Simulation summary

formula, space group, case, functional, remark, incompressibility [GPa], experimental value
RhCu7, Fm-3m, -, hybrid DFT (HSE06), -, 145, -
RuCo2Al3, "P4/mmm, No. 123", -, DFT (PBEsol), -, 200, -
K4CdP2, "R-3m, No. 166", -, PET-OMAD-S (machine-learned potential), -, 16, -
Ba5Au2O8, "I4/mmm, No. 139", -, DFT (PBEsol), -, 90, -
K2Cu2SeS, "C2/m, No. 12", -, PET-MAD-S 1.6 (machine-learned potential), -, 40, -
Sr2CaInO, "P4/mmm, No. 123", -, DFT (PBEsol), -, 45, -
KCe2FeO6, "R-3, No. 148", -, CHGNet 0.3.0+D3(BJ) (machine-learned potential), -, 63, -
ScZrIr2, "P4/mmm, No. 123", -, MACE-MPA-0 (machine-learned potential), doubtful: it relaxed to a cell whose proportions differ from the given one's by over 8%, 160, -
Ba4BiTe2I, "I4/mmm, No. 139", -, PET-OMAD-S (machine-learned potential), -, 26, -
LaPtSbO6, "P312, No. 149", -, DFT (PBEsol), -, 147, -
Cd5MgSTe5, "P3m1, No. 156", -, DFT (PBEsol), -, 42, -
MgAgBi, "P4/nmm, No. 129", -, hybrid DFT (HSE06), -, 52, -
In2Ga4AlSb7, "Imm2, No. 44", -, DFT (PBEsol), -, 49, -
cubic cadmium sulfide, "F-43m, No. 216", -, DFT-LDA, -, 64, "CdS (wurtzite, P63mc): bulk modulus 62 GPa (298 K)"
Nb2V3Al, "R-3m, No. 166", -, hybrid DFT (HSE06), -, 189, -
Sn7Ge4Si, "P3m1, No. 156", -, MACE-MPA-0 (machine-learned potential), -, 47, -
Ca2NiAuIn4, "Amm2, No. 38", -, hybrid DFT (HSE06), -, 61, -
CdB2PbO6, R-3, -, revPBE0, -, 126, -
TaNbNi6, "Cmmm, No. 65", -, DFT (r2SCAN), -, 236, -
FeGa2Al6, P-62m, -, hybrid DFT (HSE06), -, 81, -
KTlO2, "P-3m1, No. 164", -, SevenNet-0 (machine-learned potential), -, 68, -
Y2Fe4SnSi3, "Amm2, No. 38", -, PET-OMat-S (machine-learned potential), -, 112, -
marcasite FeS2, Pnnm, at 2 GPa, PET-OMAD-S (machine-learned potential), -, 170, "FeS2 (Pnnm): bulk modulus 146.5 GPa (powder, high-pressure X-ray diffraction)"
K2NbRuO6, "Fm-3m, No. 225", -, MACE-MPA-0 (machine-learned potential), -, 157, -
ScInN2, "P4/nmm, No. 129", -, MACE-MPA-0+D3(BJ) (machine-learned potential), -, 181, -
Au3ZnAl2, "P4/mmm, No. 123", -, MACE-MPA-0 (machine-learned potential), -, 116, -
Lu2In2Se5S, "Cm, No. 8", -, rVV10, -, 37, -
RbNaSe, P4/nmm, -, PET-OMat-S (machine-learned potential), -, 18, -
Sr2LaAgF8, "I4/mmm, No. 139", -, DFT (PBEsol), -, 73, -
Cu4SnGeS6, "Cm, No. 8", -, PET-OMAD-S (machine-learned potential), -, 78, -
Fe2PtPd, "P4/mmm, No. 123", -, SevenNet-l3i5 (machine-learned potential), -, 179, -
Ti7Ir, "Pm-3, No. 200", -, PET-MAD-S 1.6 (machine-learned potential), doubtful: the cell is unstable against strain in DFT, 125, -